wurtzite ZnTe
functional: DFT-PBEsol
lattice constant a: 4.280 Å
lattice constant c: 7.046 Å
density: 5.732 g/cm³
mean distance to the nearest neighbour: 2.627 Å
shortest distance from Te to its first shell of neighbours: 2.627 Å
longest distance from Te to its first shell of neighbours: 2.632 Å
lab value: a = 4.31, c = 7.09 Å (wurtzite, 298 K); ZnTe (F-43m): density = 5.636 g/cm³ (300 K)

SrAlGe (No. 187)
functional: DFT-PBEsol
lattice constant a: 4.289 Å
lattice constant c: 4.649 Å
density: 4.199 g/cm³
mean distance to the nearest neighbour: 2.783 Å
lab value: a = 4.294, c = 4.744 Å (X-ray diffraction)

GaAl2PAs2 (No. 119)
functional: DFT-PBEsol
lattice constant a: 3.969 Å
lattice constant c: 16.76 Å
density: 3.830 g/cm³
mean distance to the nearest neighbour: 2.417 Å

rock-salt SnTe (No. 225)
functional: DFT-PBEsol
lattice constant a: 6.279 Å
density: 6.607 g/cm³
mean distance to the nearest neighbour: 3.140 Å
mean distance from Te to its 6 nearest neighbours: 3.140 Å
lab value: a = 6.28 Å (cubic), density = 6.44 g/cm³

RuO2 (No. 136), +1.5% uniaxial deformation along [110]
functional: DFT-PBEsol
lattice constant a: 4.502 Å
lattice constant c: 3.073 Å
density: 7.096 g/cm³
mean distance to the nearest neighbour: 1.943 Å
shortest distance from Ru to its first shell of neighbours: 1.932 Å
longest distance from Ru to its first shell of neighbours: 1.981 Å
lab value: unstrained RuO2 (P42/mnm): a = 4.492, c = 3.107 Å (diffraction); unstrained RuO2 (tetragonal, P42/mnm): density = 6.97 g/cm³ (relative density)

antifluorite Li2S (No. 225)
functional: DFT-PBEsol
lattice constant a: 5.655 Å
density: 1.688 g/cm³
mean distance to the nearest neighbour: 2.449 Å
shortest distance from Li to its first shell of neighbours: 2.449 Å
longest distance from Li to its first shell of neighbours: 2.449 Å
lab value: a = 5.716 Å (antifluorite, ambient conditions), density = 1.7 g/cm³

wurtzite BP, P = 6 GPa
functional: DFT-PBEsol
lattice constant a: 3.147 Å
lattice constant c: 5.223 Å
density: 3.097 g/cm³
mean distance to the nearest neighbour: 1.933 Å
shortest distance from B to its first shell of neighbours: 1.933 Å
longest distance from B to its first shell of neighbours: 1.953 Å
lab value: BP (sphalerite, F-43m) at ambient pressure: density = 2.89 g/cm³ (300 K, pycnometry)

CuAu-ordered Ga2PAs (P-4m2)
functional: DFT-PBEsol
lattice constant a: 3.923 Å
lattice constant c: 5.545 Å
density: 4.775 g/cm³
mean distance to the nearest neighbour: 2.387 Å
shortest distance from Ga to its first shell of neighbours: 2.373 Å
longest distance from Ga to its first shell of neighbours: 2.432 Å

fluorite-type CoSi2 (No. 225), P = 10 GPa
functional: DFT-PBEsol
lattice constant a: 5.231 Å
density: 5.342 g/cm³
mean distance to the nearest neighbour: 2.265 Å
shortest distance from Si to its first shell of neighbours: 2.265 Å
longest distance from Si to its first shell of neighbours: 2.265 Å
change in volume: -4.533 %
lab value: CoSi2 (Fm-3m) at ambient pressure: density = 4.9 g/cm³ (300 K); CoSi2 (cubic, Fm-3m) at ambient pressure: a = 5.364 Å

L12 LiAl3
functional: DFT-PBEsol
lattice constant a: 4.001 Å
density: 2.278 g/cm³
mean distance to the nearest neighbour: 2.829 Å
lab value: a = 4.01 Å (δ' (L12))

CdO (Fm-3m), at 8 GPa
functional: DFT-PBEsol
lattice constant a: 4.631 Å
density: 8.586 g/cm³
mean distance to the nearest neighbour: 2.316 Å
shortest distance from Cd to its first shell of neighbours: 2.316 Å
longest distance from Cd to its first shell of neighbours: 2.316 Å
change in volume: -4.752 %
lab value: CdO (NaCl type, Fm-3m) at ambient pressure: a = 4.71 Å; CdO (rock-salt, Fm-3m) at ambient pressure: density = 8.15 g/cm³

CdCl2-type CdBr2, +2.4% equibiaxial strain in (0001)
functional: rev-vdW-DF2
lattice constant a: 4.104 Å
lattice constant c: 18.46 Å
density: 5.036 g/cm³
mean distance to the nearest neighbour: 2.822 Å
shortest distance from Cd to its first shell of neighbours: 2.822 Å
longest distance from Cd to its first shell of neighbours: 2.822 Å
lab value: unstrained CdBr2 (C19, R-3m): density = 5.192 g/cm³; unstrained CdBr2 (R-3m): a = 3.95 Å

ordered In0.5Ga0.5N (No. 160), +0.5% uniaxial deformation along [0001]
functional: DFT-PBEsol
lattice constant a: 3.343 Å
lattice constant c: 16.61 Å
density: 6.588 g/cm³
mean distance to the nearest neighbour: 1.995 Å
shortest distance from N to its first shell of neighbours: 1.926 Å
longest distance from N to its first shell of neighbours: 2.167 Å

bcc In
functional: DFT (r2SCAN)
lattice constant a: 3.764 Å
density: 7.153 g/cm³
mean distance to the nearest neighbour: 3.259 Å
mean distance from In to its 8 nearest neighbours: 3.259 Å
lab value: In (A6, I4/mmm): density = 7.31 g/cm³ (298 K)

rock-salt VC
functional: DFT-PBEsol
lattice constant a: 4.119 Å
density: 5.982 g/cm³
mean distance to the nearest neighbour: 2.060 Å
lab value: a = 4.16 Å, density = 5.71 g/cm³ (cubic, theoretical density)

L21 MgNi2Sn
functional: DFT (r2SCAN)
lattice constant a: 6.110 Å
density: 7.583 g/cm³
mean distance to the nearest neighbour: 2.646 Å
lab value: a = 6.109 Å (Cu2AlMn type (L21))

ordered Mg0.5Zn0.5Se (No. 166), +2% equibiaxial strain in (0001)
functional: DFT-PBEsol
lattice constant a: 3.869 Å
lattice constant c: 18.34 Å
density: 5.188 g/cm³
mean distance to the nearest neighbour: 2.689 Å
shortest distance from Mg to its first shell of neighbours: 2.744 Å
longest distance from Mg to its first shell of neighbours: 2.744 Å

AlBN2 (No. 160), -1% equibiaxial strain in (11-20)
functional: DFT-PBEsol
lattice constant a: 2.831 Å
lattice constant c: 13.88 Å
density: 3.376 g/cm³
mean distance to the nearest neighbour: 1.627 Å
shortest distance from Al to its first shell of neighbours: 1.797 Å
longest distance from Al to its first shell of neighbours: 1.865 Å

WC-type NbN (No. 187), P = 3 GPa
functional: DFT-PBEsol
lattice constant a: 2.926 Å
lattice constant c: 2.849 Å
density: 8.404 g/cm³
mean distance to the nearest neighbour: 2.210 Å
shortest distance from Nb to its first shell of neighbours: 2.210 Å
longest distance from Nb to its first shell of neighbours: 2.210 Å
lab value: NbN (P-6m2) at ambient pressure: a = 2.94, c = 2.79 Å (diffraction); NbN (hexagonal) at ambient pressure: density = 8.4 g/cm³

YAlN2 (P3m1)
functional: DFT-PBEsol
lattice constant a: 3.462 Å
lattice constant c: 5.433 Å
density: 4.237 g/cm³
mean distance to the nearest neighbour: 1.978 Å
shortest distance from Al to its first shell of neighbours: 1.858 Å
longest distance from Al to its first shell of neighbours: 2.056 Å

shandite-type Ni3Sn2S2 (No. 166), P = 5 GPa
functional: DFT-PBEsol
lattice constant a: 5.313 Å
lattice constant c: 12.91 Å
density: 7.538 g/cm³
mean distance to the nearest neighbour: 2.298 Å
shortest distance from Ni to its first shell of neighbours: 2.157 Å
longest distance from Ni to its first shell of neighbours: 2.157 Å
lab value: Ni3Sn2S2 (R-3m) at ambient pressure: a = 5.459, c = 13.169 Å (diffraction); Ni3Sn2S2 (rhombohedral, R-3m) at ambient pressure: density = 6.97 g/cm³ (calculated from X-ray cell)

cristobalite-type BPO4 (I-4)
functional: DFT-PBEsol
lattice constant a: 4.385 Å
lattice constant c: 6.674 Å
density: 2.738 g/cm³
mean distance to the nearest neighbour: 1.478 Å
shortest distance from P to its first shell of neighbours: 1.538 Å
longest distance from P to its first shell of neighbours: 1.538 Å
lab value: a = 4.33 Å (powder, X-ray diffraction), density = 2.81 g/cm³

AlAs, +1% equibiaxial strain in (111)
functional: DFT-PBEsol
lattice constant a: 5.709 Å
density: 3.638 g/cm³
mean distance to the nearest neighbour: 2.462 Å
shortest distance from As to its first shell of neighbours: 2.462 Å
longest distance from As to its first shell of neighbours: 2.476 Å
strain normal to the (111) plane: -0.532 %
lab value: unstrained AlAs (zincblende, F-43m): a = 5.661 Å (298 K), density = 3.76 g/cm³ (calculated from lattice parameter)

rock-salt CaS, +1.6% equibiaxial strain in (111)
functional: DFT-PBEsol
lattice constant a: 5.670 Å
density: 2.630 g/cm³
mean distance to the nearest neighbour: 2.835 Å
shortest distance from S to its first shell of neighbours: 2.835 Å
longest distance from S to its first shell of neighbours: 2.835 Å
strain normal to the (111) plane: -1.177 %
lab value: unstrained CaS (Fm-3m): a = 5.697 Å; unstrained CaS (oldhamite, Fm-3m): density = 2.59 g/cm³ (calculated from X-ray cell)